Formula, Symmetry, Case, observed, Theory, Remark, Result
WMo3Se8, P-6m2, -, -, r²SCAN+D3(BJ), -, direction-averaged hole mass mh (harmonic mean) 0.945 m₀
C₄H₆O₂, "P2₁/c, no. 14", pressure: 1.5 GPa, -, rMS-RPBEl, -, direction-averaged hole mass mh (harmonic mean) 4.310 m₀
K3Na2AuO2Te, P-4m2, -, -, r²SCAN+D4, -, direction-averaged hole mass mh (harmonic mean) 1.517 m₀
hexagonal SrNiO3, P63/mmc, +2.4% biaxial strain in the (11-20) plane, -, r²SCAN+SOC, doubtful, direction-averaged hole mass mh (harmonic mean) 3.977 m₀
CCl2F3I, Cmce, +2.4% uniaxial strain along [001], -, r²SCAN+D3(BJ), -, direction-averaged hole mass mh (harmonic mean) 1.385 m₀; strain energy per atom 0.383 meV atom⁻¹; uniaxial stress (tension positive) 0.242 GPa
ordered Hf₀.₇₅Ti₀.₂₅S₂, "R3̄m, no. 166", -, -, rev-vdW-DF2, -, direction-averaged hole mass mh (harmonic mean) 0.316 m₀
LiAgC₂, "P6̄m2, no. 187", "(0001) biaxial strain, ε = -1.5%", -, DFT-PBEsol, -, direction-averaged hole mass mh (harmonic mean) 1.246 m₀; strain energy per atom 2.317 meV atom⁻¹; average in-plane stress (tensile positive) -0.928 GPa
hexagonal La2O3, P-3m1, -, -, DFT-PBEsol, doubtful, direction-averaged hole mass mh (harmonic mean) 1.557 m₀
Mg2CdZnS4, P3m1, +1.2% biaxial strain in the (0001) plane, -, DFT-PBEsol, -, direction-averaged hole mass mh (harmonic mean) 0.627 m₀; strain energy per atom 1.894 meV atom⁻¹; average in-plane stress (tensile positive) 1.236 GPa
digallium pentatelluride, "I4/m, no. 87", uniaxially strained by +3% along [100], -, DFT (LDA), doubtful, direction-averaged hole mass mh (harmonic mean) 0.442 m₀
LaInHgS₃, "Cmcm, no. 63", uniaxially strained by +1% along [100], -, DFT-r2SCAN, -, direction-averaged hole mass mh (harmonic mean) 0.495 m₀; strain energy per atom 0.240 meV atom⁻¹; uniaxial stress (tension positive) 0.301 GPa
Li₃VTe₄, "P4̄3m, no. 215", -, -, DFT-PBEsol, -, direction-averaged hole mass mh (harmonic mean) 1.054 m₀; c11 18.68 GPa; c12 2.32 GPa; c44 -0.05 GPa
lanthanum disilicate, "C2/m, no. 12", -, -, DFT (LDA), doubtful, direction-averaged hole mass mh (harmonic mean) 1.263 m₀
K₂CaPbBr₆, "Fm3̄m, no. 225", -, -, DFT-PBEsol, -, direction-averaged hole mass mh (harmonic mean) 1.002 m₀; median optical excitation energy 6.468 eV
15R-silicon carbide, "R3m, no. 160", +1.5% [112̄0]/[11̄00] shear strain, "unstrained SiC (4H, P63mc): hole mass = 1 m_e (density-of-states)", DFT-r2SCAN, -, direction-averaged hole mass mh (harmonic mean) 0.682 m₀; strain energy per atom 1.516 meV atom⁻¹; shear stress 3.136 GPa
CFN, "Imm2, no. 44", pressure: 1 GPa, -, rSCAN, -, direction-averaged hole mass mh (harmonic mean) 3.066 m₀
Sr₄Al₆O₁₂Te sodalite, -, -, -, DFT-HSE06, doubtful, direction-averaged hole mass mh (harmonic mean) 4.242 m₀
CI₃F, "Pnma, no. 62", pressure: 3 GPa, -, rVV10, doubtful, direction-averaged hole mass mh (harmonic mean) 0.833 m₀
KBa2BiO5, Immm, -1.5% biaxial strain in the (010) plane, -, DFT (LDA), doubtful, direction-averaged hole mass mh (harmonic mean) 1.715 m₀
C₅N₄, "R3c, no. 161", +4.5% [11̄00]/[112̄0] shear strain, -, rev-vdW-DF2, doubtful, direction-averaged hole mass mh (harmonic mean) 2.852 m₀
BeHg3S4, P-43m, at 0.5 GPa, -, DFT (LDA), -, direction-averaged hole mass mh (harmonic mean) 0.824 m₀
ordered In₀.₅Ga₀.₅S, "P3m1, no. 156", at the lattice parameters of InGaSe₂, -, r²SCAN+D3(BJ), -, direction-averaged hole mass mh (harmonic mean) 0.641 m₀; Voigt–Reuss–Hill shear modulus 10.88 GPa; aggregate Young's modulus Y (VRH) 24.33 GPa; c11 68.02 GPa; c12 13.56 GPa
CH₃SiNO, "Pnma, no. 62", at the lattice parameters of CH₃GeNO, -, r²SCAN+D3(BJ), doubtful, direction-averaged hole mass mh (harmonic mean) 2.962 m₀
O₂ClF, "Cc, no. 9", -, -, r²SCAN+D3(BJ), -, direction-averaged hole mass mh (harmonic mean) 3.606 m₀
C₂₄H₂₈N₂O₄, "C2/c, no. 15", pressure: 3 GPa, -, r²SCAN+D3(BJ), -, direction-averaged hole mass mh (harmonic mean) 2.032 m₀
BeZn₃S₂Se₂, "R3m, no. 160", -, -, HLE16, -, direction-averaged hole mass mh (harmonic mean) 0.573 m₀
HgB2C8N8, P-3m1, at 0.5 GPa, -, rev-vdW-DF2, doubtful, direction-averaged hole mass mh (harmonic mean) 3.776 m₀
CsRbZnH4, Cmcm, -, -, DFT-PBEsol, -, direction-averaged hole mass mh (harmonic mean) 0.881 m₀; Voigt–Reuss–Hill shear modulus 12.23 GPa; aggregate Young's modulus Y (VRH) 29.65 GPa; Poisson's ratio (Hill) 0.213; polycrystalline longitudinal elastic wave velocity vl 2.865 km s⁻¹
2H-tungsten disulfide, "P6₃/mmc, no. 194", +2.4% [112̄0]/[11̄00] shear strain, "WS2 (single layer, P63/mmc): hole mass = 0.4 m_e (monolayer, film, 110 K, ARPES)", rev-vdW-DF2, -, direction-averaged hole mass mh (harmonic mean) 0.710 m₀
Li₈SnPbO₈, "Amm2, no. 38", -, -, DFT-PBEsol, -, direction-averaged hole mass mh (harmonic mean) 1.490 m₀
ordered In₀.₇₅Ga₀.₁₂₅Al₀.₁₂₅N, "P3m1, no. 156", "(0001) biaxial strain, ε = -1.2%", -, DFT-PBEsol, -, direction-averaged hole mass mh (harmonic mean) 0.140 m₀; strain energy per atom 3.939 meV atom⁻¹; average in-plane stress (tensile positive) -3.595 GPa
Sr₃Ga₃Ge₂TaO₁₄, "P321, no. 150", "+3% biaxial strain in (0001), no Poisson relaxation", -, DFT-r2SCAN, doubtful, direction-averaged hole mass mh (harmonic mean) 3.279 m₀